DFT results

Ta5S8 (C2/m); DFT-r2SCAN; Ta–neighbour distance averaged over the 6 closest atoms 2.519 Å
Nb4GeSe8 (#2), neutral Nb vacancy (VNb) (site 1 of 2), supercell of 26 atoms; DFT-r2SCAN; D(E) averaged from about 0.4 eV below to about 0.4 eV above E_F 0.350 states/eV per atom
BaHf2O5 (#12), S atom occupying an O lattice site (SO) (site 5 of 8), 1 in every 30 substituted; WC; computed largest eigenvalue gap in the neighborhood of the Fermi level 2.765 eV; computed ε(lowest unoccupied) − ε(highest occupied) 2.765 eV
RhFeNi2O6 (R3), Pb substituting for Rh, 1 in 4; DFT-r2SCAN; unit cell dimension a 5.033 Å; unit-cell edge length c 13.61 Å; mean distance between the dopant and its 6 nearest neighbours 2.158 Å; change in average atomic volume 2.333 %
Cd4ZnS4Te(100) (#119), slab thickness = 6.2 Å; DFT-r2SCAN (remark: doubtful: the cells may differ in a second way, such as a distortion that only some of them made, so their differences needn't come from the stated change); surface energy γ 0.43 J m⁻²
ScIn2AlGaN5 (#8); DFT-PBEsol; orientationally averaged electronic relative permittivity ε_r,∞ 6.630; orientationally averaged refractive index in the long-wavelength limit 2.575
CuInSn(110) (#216), slab thickness = 13.4 Å; PET-OMAD-S (machine-learned potential); surface energy γ 0.67 J m⁻²
Rh2CuAl3(101) (#123), slab thickness = 11.2 Å; HISS (remark: doubtful: it includes the strain energy of another functional's geometry); surface energy γ 2.47 J m⁻²
YScTe(100) (#129), slab thickness = 8.4 Å; DFT-r2SCAN; D(E) averaged from about 0.2 eV below to about 0.2 eV above E_F 0.922 states/eV per atom
CaTi2Ga4(100) (#139), slab thickness = 10.2 Å; DFT-HSE06; D(E) averaged from about 0.2 eV below to about 0.2 eV above E_F 0.498 states/eV per atom
CsNa2As (#59), Li atom occupying a Na lattice site (LiNa), 1 in every 16 substituted; DFT-HSE06; substitutional energy -0.24 eV
MgSn3PbSe5 (#8); SevenNet-l3i5 (machine-learned potential); formation enthalpy -0.60 eV per atom
Cs3RbK2Bi2 (#156), neutral K vacancy (VK) (9-fold site), 32-atom supercell, referenced to the pure elements; DFT-HSE06 (remark: doubtful: it includes the strain energy of another functional's geometry); defect formation enthalpy ΔH_f 1.34 eV
Ti3VO8 (C222); DFT-r2SCAN; computed band gap 0.28 eV
SrSnS2(100) (#11), slab thickness = 8.4 Å; SCAN+rVV10 (remark: doubtful: it includes the strain energy of another functional's geometry); surface energy γ 0.56 J m⁻²
TiCo6Si5 (#10), neutral Si vacancy (VSi) (8-fold site), supercell of 48 atoms; DFT-PBEsol (remark: doubtful); net magnetic moment of the simulation cell (spin only) 6.054 Bohr magnetons
Hf3Ti2N5 (I4/mmm); DFT-PBEsol; formation enthalpy -1.87 eV per atom
La3Zn2Sn2 (Immm), (100) surface, 8.9 Å film; DFT-HSE06; computed band gap 0.00 eV
Nb4Sn3 (#139), neutral Sn vacancy (VSn) (14-fold site), supercell of 35 atoms; EV93; D(E) averaged from about 0.4 eV below to about 0.4 eV above E_F 0.638 states/eV per atom
rhombohedral Bi; DFT-PBEsol; volume 34.6 Å3/atom [measured: volume 34.99 Å³/atom (4 K, diffraction)]
Ag5Se (P-62m); DFT (LDA); D(E) averaged from about 0.2 eV below to about 0.2 eV above E_F 0.146 states/eV per atom
ordered Sn1.5Si1.5N4 (#5); DFT-r2SCAN; unit cell dimension a 9.706 Å; lattice constant b 7.034 Å; unit-cell edge length c 6.770 Å
NbMoN (#129); DFT-PBEsol; D(E) averaged from about 0.2 eV below to about 0.2 eV above E_F 0.297 states/eV per atom; Hill shear modulus 174.1 GPa; VRH-averaged elastic modulus E 440.3 GPa; elastic stiffness c11 557.9 GPa; elastic stiffness c12 223.2 GPa; elastic stiffness c13 173.1 GPa
Ta4SnC2As (#187); PET-MAD-S 1.6 (machine-learned potential); elastic stiffness c44 94.13 GPa; Hill-averaged Poisson ratio 0.298; aggregate compressional wave velocity V_P 4.594 km/s; S-wave velocity of the polycrystalline material 2.465 km/s; θ_D from the mean sound velocity 332.1 K